* Nb₉Ta₇ (Pm3̄m): r2SCAN+SOC density of states within about 0.4 eV of the Fermi level 1.347 states/eV per atom
* Sn₂Ge₃Se₄Te (Cm), (010) surface, d_slab = 6.1 Å: DFT (r2SCAN) ionization potential 5.01 eV
* PbCa (P4/mmm), (101) surface, d_slab = 11.2 Å: DFT-LDA (remark: doubtful) density of states within about 0.2 eV of the Fermi level 0.587 states/eV per atom
* B2 MnNi (Pm3̄m), Cu_Mn, 1 out of 16: DFT (PBEsol) density of states within about 0.4 eV of the Fermi level 0.763 states/eV per atom, spin polarisation near the Fermi level -35.34 %, net spin moment of the cell 64.84 μB, largest spin moment on one atom 3.420 μB
* Li3As (P63/mmc), neutral Ar interstitial, 24-atom cell: TPSS computed widest gap near the Fermi level 0.515 eV, computed gap between filled and empty levels 0.515 eV
* ZnAl2SnO6 (R3), neutral Al vacancy (site 1 of 2), 40-atom cell, from the pure elements: PBEsol+D3(BJ) (remark: doubtful: it includes the strain energy of another functional's geometry) defect formation energy 11.99 eV
* In4GaAs3Sb2 (Cm), (010) surface, 8.7 Å film: DFT (r2SCAN) surface energy 0.47 J/m²
* Fe₂HfBa₃O₉ (P3̄m1), neutral V_Ba (site 2 of 2), 30-atom host supercell: optPBE-vdW computed gap between filled and empty levels 0.078 eV
* Bi₂O₂Te (I4/mmm), Pd_Bi, 1 out of 10: DFT (PBEsol) substitution energy 1.51 eV
* AlAg₆, (101)-cut slab, thickness ≈ 9 Å, indexed as {771} in the underlying cubic cell, Zn substituted for the outermost Ag: HISS density of states within about 0.2 eV of the Fermi level 0.259 states/eV per atom
* Sc₃LuH₄O₄Se₄ (Cm): DFT (PBEsol) energy of formation -1.90 eV per atom
* VO₂(R), (100) surface, d_slab = 11.3 Å: r2SCAN+rVV10 (remark: doubtful: it includes the strain energy of another functional's geometry) surface energy 0.99 J/m²
* SnAg₂Pd₉ (P4/mmm), In_Sn, 1 out of 4: r2SCAN+D3(BJ)-ATM substitution energy 0.05 eV
* SnCa₂Ba (Cmcm), (001) surface, d_slab = 18.0 Å: DFT (r2SCAN) density of states within about 0.2 eV of the Fermi level 0.778 states/eV per atom
* Ca6AuSb2, (10-10) film, about 14 Å thick (on the ordered crystal's own axes): DFT (PBEsol) density of states within about 0.2 eV of the Fermi level 0.364 states/eV per atom
* AlTa₅Si₂ (I4/mcm), Ge_Si, x_Ge = 6.25%: hybrid DFT (HSE06) density of states within about 0.4 eV of the Fermi level 0.197 states/eV per atom
* Na₄OI₂ (I4/mmm), (100) surface, d_slab = 9.3 Å: MS-PBEl ionization potential 4.30 eV
* AlBN₂ (Pc), (010) surface, d_slab = 11.3 Å: TM computed smallest direct gap 3.306 eV
* Zn₃Mg₄O₇ (R3̄m), Au_Zn (site 2 of 2), x_Au = 11.1%: r2SCAN+D4 net spin moment of the cell 1 μB, largest spin moment on one atom 0.469 μB
* VLaO₄ (P4/nbm), (100) surface, d_slab = 5.7 Å: HISS computed band gap 5.67 eV [measured: bulk VLaO4 (monoclinic monazite, P21/c): band gap 3.4 eV (powder, 300 K, diffuse reflectance)]
* NiCo₂Ta (I4̄m2), (100) surface, d_slab = 3.6 Å: PBEsol+SOC work function 4.36 eV
* YbBr₂ (Pnnm), (010) surface, d_slab = 10.2 Å: DFT (r2SCAN) (remark: 4f levels left out) ionization potential 7.70 eV
* AlLiSe₂ (I4̄2d), (110) surface, d_slab = 8.3 Å: TM electron affinity 3.27 eV
* YLa₂Mg (I4̄m2), (100) surface, d_slab = 7.4 Å: DFT (r2SCAN) work function 2.98 eV
* MgZn2Te3 (C2221), (110) surface, 11.8 Å film: HISS (remark: doubtful: it includes the strain energy of another functional's geometry) surface energy 0.48 J/m²
* Hf₃ScN₄ (Pm3̄m), neutral V_N (next to 4 Hf and 2 Sc), 32-atom cell, chemical potentials of the pure elements: DFT (r2SCAN) (remark: doubtful) defect formation energy 4.25 eV
* InRh₂Y₃ (P4/mmm), (110) surface, d_slab = 9.5 Å: vdW-DF2 (remark: doubtful: it includes the strain energy of another functional's geometry) surface energy 0.83 J/m²
* HfPo (P6₃/mmc), (112̄0) surface, d_slab = 3.7 Å: DFT (PBEsol) surface energy 0.77 J/m²
* VCr₃MgS₈ (R3m), Pb_Cr, 1 out of 6: HSEsol computed gap between filled and empty levels 0.172 eV, net spin moment of the cell 16 μB, largest spin moment on one atom 3.053 μB
* Zn₂Pd₂Ca (I4/mmm), (100) surface, d_slab = 6.1 Å: PET-OMat-S (machine-learned potential) surface energy 0.87 J/m²
* Bi₂PbS₄ (R3̄m): hybrid DFT (HSE06) computed widest gap near the Fermi level 1.347 eV, computed gap between filled and empty levels 1.347 eV
* Ru₂Mo (P6₃/mmc), (0001) surface, d_slab = 19.6 Å: hybrid DFT (HSE06) density of states within about 0.2 eV of the Fermi level 0.808 states/eV per atom